compound & symmetry & case & theory & remark & result & measured \\
\hline
Au3Zn & R-3m & - & PBEsol & - & theoretical electronic band gap 0.0 eV & - \\
Al₁₀WNb & R3̄ & [0001] axis strained uniaxially by +1% & rSCAN & - & density of states N(E) averaged over approximately EF ± 0.4 eV 0.203 states/eV per atom & - \\
Zn₅Mg₃O₈ & P3m1 & P3m1 site ordering, fraction of unlike pairs = 25% & rigid-ion Morse (force field) & - & volume 12 Å3/atom & - \\
HfSSe & C2/m & at 1.5 GPa & PBE+D3(BJ) & without LO-TO splitting & top zone-centre optical mode 314 cm^-1 & - \\
Al₂In₄NSb₅ & P3m1 & - & PBEsol & - & density of states N(E) averaged over approximately EF ± 0.4 eV 0.162 states/eV per atom & - \\
hexagonal diamond elemental tin & P6₃/mmc & - & GFN1-xTB (tight binding) & - & volume 35 Å3/atom & Sn (I41/amd): volume 27.06 Å³/atom (298 K, diffraction) \\
TiWAs2 & Imm2 & -0.5% biaxial strain in the (010) plane & PBEsol & - & cell length a 3.312 Å; unit cell dimension b 3.407 Å; cell length c 11.34 Å; volumetric mass density 9.904 g/cm³; mean NN distance 2.532 Å; shortest As nearest-neighbour distance 2.524 Å & - \\
BiMgBaCl & P4/nmm & - & SCAN & - & density of states N(E) averaged over approximately EF ± 0.2 eV 0.250 states/eV per atom & - \\